Simulation summary

PbSiGe2 in R3m by MS2 -> volume 26.0 Å³/atom
Mo (molybdenum) in Im-3m, at 10 GPa by TPSS -> volume 15.1 Å³/atom [experimental value: Mo (Im-3m) at ambient pressure: volume 15.58 Å³/atom (diffraction)]
Ga2NP in P3m1, (0001) in-plane biaxial strain of -1% by PET-OMAD-S (machine-learned potential) -> volume 15.3 Å³/atom
karrooite (magnesium dititanate) in Cmcm, (001) in-plane biaxial strain of +1% by PET-MAD-S 1.6 (machine-learned potential) -> volume 11.5 Å³/atom [experimental value: unstrained MgTi2O5 (Cmcm): volume 11.37 Å³/atom (diffraction)]
Sc2Pd3Al3 in P-4m2, (001) in-plane biaxial strain of +0.75% by r²SCAN -> volume 16.5 Å³/atom
face-centered cubic ruthenium by SevenNet-l3i5 (machine-learned potential) -> volume 14.0 Å³/atom [experimental value: Ru (P63/mmc): volume 13.55 Å³/atom (diffraction)]
GeSn4 in R-3m by GGA-PBEsol -> volume 32.4 Å³/atom
GeSc2SeTe3 in Imm2 by MACE-MPA-0 (machine-learned potential) -> volume 28.6 Å³/atom
Zr3CN2 in P-3m1, (0001) in-plane biaxial strain of +2% by SevenNet-0 (machine-learned potential) -> volume 12.9 Å³/atom
Ga7AlP3As5 in Pm, (001) in-plane biaxial strain of -2% by PET-OMAD-S (machine-learned potential) -> volume 21.1 Å³/atom
MgSO4 in I-4 by GGA-PBEsol -> volume 17.3 Å³/atom [experimental value: MgSO4 (Pnma): volume 11.35 Å³/atom (293 K, diffraction)]
Hf2SnNbO8 in Amm2 by GGA-PBEsol -> volume 11.1 Å³/atom
ordered Ta0.5Nb0.5N in P-6m2, (10-10) in-plane biaxial strain of +2.4% by PET-OMat-S (machine-learned potential) -> volume 11.2 Å³/atom
Ga2S2Se in P-3m1, at 0.5 GPa by PBE+D3(BJ) -> volume 22.4 Å³/atom
Mo6SiAs in Pm-3 by MACE-MPA-0 (machine-learned potential) -> volume 15.1 Å³/atom
CoCu in Fd-3m by PET-OMat-S (machine-learned potential) -> volume 11.3 Å³/atom
wurtzite zinc oxide, uniaxial strain ∥ [1-100]: +1.6% by GGA-PBE -> volume 12.4 Å³/atom [experimental value: unstrained ZnO (P63mc): volume 11.90 Å³/atom (293 K, diffraction)]
In3GaN4 in Pmmm, at 3 GPa by PBE+D3(BJ) -> volume 14.2 Å³/atom
AgTl in P4/mmm by PET-OMat-S (machine-learned potential) (remark: doubtful: it relaxed to a cell whose proportions differ from the given one's by over 8%) -> volume 23.8 Å³/atom
ZrWN2 in Imm2 by AM05 -> volume 10.9 Å³/atom
Ba2SnRuO6 in Fm-3m by RPBE -> volume 14.7 Å³/atom
HfPtSi in F-43m by PET-MAD-S 1.6+D3(BJ) (machine-learned potential) -> volume 18.4 Å³/atom [experimental value: HfPtSi (Pnma): volume 15.91 Å³/atom (diffraction)]
Mg2ZnAs2 in I4/mmm by GGA-PBE -> volume 23.7 Å³/atom
alpha-quartz germania in P3_121 by GGA-PBEsol -> volume 13.6 Å³/atom [experimental value: volume 13.54 Å³/atom (298 K, diffraction)]
NiMo in P4/mmm by SevenNet-l3i5 (machine-learned potential) -> volume 13.2 Å³/atom
GaAlNP in P3m1, uniaxial strain ∥ [11-20]: +2.4% by DFT-LDA -> volume 15.2 Å³/atom
Ga3V3N8 in P-6 by DFT-LDA -> volume 12.6 Å³/atom
B1 indium nitride by r²SCAN -> volume 12.7 Å³/atom [experimental value: InN (P63mc): volume 15.39 Å³/atom (diffraction)]
BaSiO3 (barium metasilicate) in Amm2, (001) in-plane biaxial strain of -2% by rigid-ion Morse (force field) -> volume 13.0 Å³/atom
TbCuIn in P-62m by PET-OMat-S (machine-learned potential) -> volume 21.3 Å³/atom
Zn8S7Se in P3m1, at 10 GPa by GGA-PBEsol -> volume 17.7 Å³/atom
B2AsSb in R3m by GGA-PBE -> volume 16.3 Å³/atom